Calculated properties

When chalcopyrite BeSiAs$_2$ (space group I$\bar{4}$2d, tetragonal) is calculated with DFT-r2SCAN, the ε$_s$ is 11.
When Ge3 Mn3 V2 (space group P6$_3$/mcm, hexagonal) is calculated with DFT-r2SCAN, the mass density is 6.91 g/cc, the energy above the lowest-energy combination of other phases is -15 meV atom⁻¹, the cohesive energy E$_c$ is 4.13 eV/atom and the D(E$_F$) is 0.53 per eV per atom.
When the (110) surface plane of Hf1 In2 N4 Zn1 (space group Pmn2$_1$, orthorhombic) is calculated with r²SCAN+rVV10, the ionization energy is 5.6 eV.
When Ga2 Ge2 Ir2 Ru1 Zn1 (space group Pnna, orthorhombic) is calculated with DFT-r2SCAN, the E$_f$ is -0.4 eV/atom.
When Be1 Sb2 Si1 (space group I$\bar{4}$2d, tetragonal) is calculated with r²SCAN+rVV10, the bulk elastic modulus is 64 GPa.
We ran Boltzmann transport at a constant relaxation time (r²SCAN's bands fitted to HSE06's, with spin-orbit coupling) on Ba1 Cd3 Li1 Sb4 Y1 (space group P2$_1$/m, monoclinic) (temperature: 600, bands: hse06, doping: 19) and found that its thermopower at n = 10¹⁹ cm⁻³ and T = 600 K within the constant scattering time approximation is -359 μV K⁻¹, its transport effective mass at an electron density of 10¹⁹ cm⁻³ and 600 K is 0.40 m₀, its N$_v$*K* (n-type, 10¹⁹ cm⁻³, 600 K) is 4.1, its doping-optimized n-type power factor at 600 K for a 10 fs scattering time is 27.9 μW/(cm K²), its n-type PF_max (best axis, 600 K, τ = 10 fs) is 42.7 μW/(cm K²) and its n-type power factor anisotropy at 600 K (best-axis peak over worst-axis value at the same doping) is 85.4.
We ran the Boltzmann equation for a metal (r²SCAN, scaled by Ziman's formula, with PBEsol's spin-orbit correction) on Sb2 Th1 Y1 (space group I4$_1$/amd, tetragonal) (spin-orbit: if heavy) and found that its Ziman resistivity ρ$_e$-ph at T = 77 K (r²SCAN plus SOC correction, if any) is 4.03 μΩ·cm.
We ran r²SCAN+rVV10 on Nb3 O16 Ti3 W2 (space group C2, monoclinic) and found that its total magnetic moment per atom is 0.0 μB/atom.
We ran DFT-r2SCAN on Hg1 S2 Ti1 (space group P6$_3$/mmc, hexagonal) and found that its mass density is 5.62 g/cc, its energy above the lowest-energy combination of other phases is 34 meV atom⁻¹, its cohesive energy E$_c$ is 3.87 eV/atom and its D(E$_F$) is 0.30 per eV per atom.
We ran DFT-r2SCAN on Pt2 Ta1 (space group Cmcm, orthorhombic) and found that its volume per atom is 16 Å³ per atom. Experiment gives it a volume of 15.90 Å³/atom (diffraction).
We ran isotropic Eliashberg theory in r²SCAN on As3 Ba4 (space group I$\bar{4}$3d, cubic) (spin-orbit: if heavy) (remark: relaxed again to a volume 9% larger than its try's) and found that its r2SCAN-based isotropic Migdal–Eliashberg critical temperature corrected for spin-orbit interaction where applicable is 0.5 K.
When K4RuF6 (space group R-3c) is calculated with DFT-HSE06, the calculated band gap is 4.0 eV.
We ran optB86b-vdW on r-BS (space group R-3m) and found that its total magnetic moment per atom is 0.0 μB/atom.
We ran DFT-r2SCAN on the (113) surface of Mg2SeS (space group P-4m2) and found that its E$_{surf}$ is 0.8 J/m^2.
We ran DFT-r2SCAN on Lu1 Ni2 O4 (space group Fd$\bar{3}$m, cubic) and found that its E$_f$ is -2.0 eV/atom.
When the (001) surface plane of Ag8 Ba1 (space group Imm2, orthorhombic) is calculated with DFT-PBEsol, the E$_{surf}$ is 0.7 J/m^2.
When AcSb (space group Fm-3m) is calculated with DFT-r2SCAN, the calculated lowest direct bandgap is 0.54 eV.
When the (11$\bar{2}$6) surface plane of C1 Re3 (space group R$\bar{3}$c, rhombohedral) is calculated with DFT-r2SCAN, the WF is 4.7 eV.
When monoclinic MnSb$_2$S$_4$ is calculated with r²SCAN+rVV10, with HSE06's ε∞, the max. Gamma-point phonon frequency (incl. LO/TO splitting) is 337 cm⁻¹ and the largest principal refractive index is 3.24.
When LaCuO3 (space group R-3c) is calculated with Meep, on r²SCAN+U with the gap of HSE06, the wire-grid extinction ratio (ER) at λ = 365 nm is 19.6 dB and the optical transmission through the wire-grid polarizer (WGP) at 365 nm is 63 %.
When the (010) surface plane of Au1 Ba1 (space group Cmcm, orthorhombic) is calculated with DFT-r2SCAN, the E$_{surf}$ is 0.4 J/m^2.
When the (100) surface plane of Fe1 Te2 (space group Pa$\bar{3}$, cubic) is calculated with DFT-r2SCAN, the WF is 4.6 eV.
When B2 NiAl is calculated with DFT-r2SCAN, the E$_f$ is -0.7 eV/atom. Experimentally, it has a formation enthalpy of -121 kJ/mol.
When Ba1 Fe2 O4 (space group P2$_1$, monoclinic) is calculated with r²SCAN+U, the total magnetic moment per atom is 0.0 μB/atom.
When Ga7 N6 (space group R3m, rhombohedral) is calculated with DFT-r2SCAN, the energy width ΔE of the transparent range above the lowest plasmon resonance is 0.00 eV, the bandwidth of hyperbolic dispersion is 0.85 eV, the chroma is 12, the lightness in CIE L*a*b* colour space is 43, the CIELAB a* is -1 and the CIELAB b* is -12.
We ran DFT-r2SCAN on In1 O3 Sc1 (space group R$\bar{3}$, rhombohedral) and found that its r2SCAN high-frequency relative permittivity is 4.32.
When O4 Ta1 Ti1 (space group P$\bar{4}$2$_1$m, tetragonal) is calculated with r²SCAN+U, quasi-harmonic to first order, the directionally averaged coefficient of linear thermal expansion α$_L$ at 300 K from r2SCAN+U is 3.5 ppm/°C, the average linear CTE (300–1000 K, r2SCAN+U) is 4.6 ppm/°C, the Grüneisen γ (r²SCAN+U, 300 K) is 0.85 and the product of volumetric thermal expansion coefficient and isothermal bulk modulus at 300 K (r2SCAN+U) is 2.34 MPa/K.
We ran phonons at Γ and the response to a field (r²SCAN) on LiBiTe2 (space group R-3m) (temperature: 300, bands: hse06, carriers: holes, doping: 19) and found that its static dielectric constant used in AMSET is 158.6 and its ħω_po is 22 meV.
We ran DFT-r2SCAN on Co2 Si2 Y1 (space group I4/mmm, tetragonal) and found that its volume per atom is 14 Å³ per atom.
We ran r²SCANh on La14Ti12O45 (space group P1) and found that its calculated band gap is 4.0 eV.
We ran DFT-r2SCAN on K2 S7 Sb4 (space group R$\bar{3}$m, rhombohedral) (remark: the magnetic order is undecided) and found that its total magnetic moment per atom is 0.0 μB/atom.
We ran DFT-HSE06 on Ba2 O4 Ti1 (space group Pnma, orthorhombic) (temperature: 300) and found that its HSE06 lattice thermal conductivity κ$_{lat}$ in the c direction at 300 K from the phonon Boltzmann equation is 2.13 W m-1 K-1.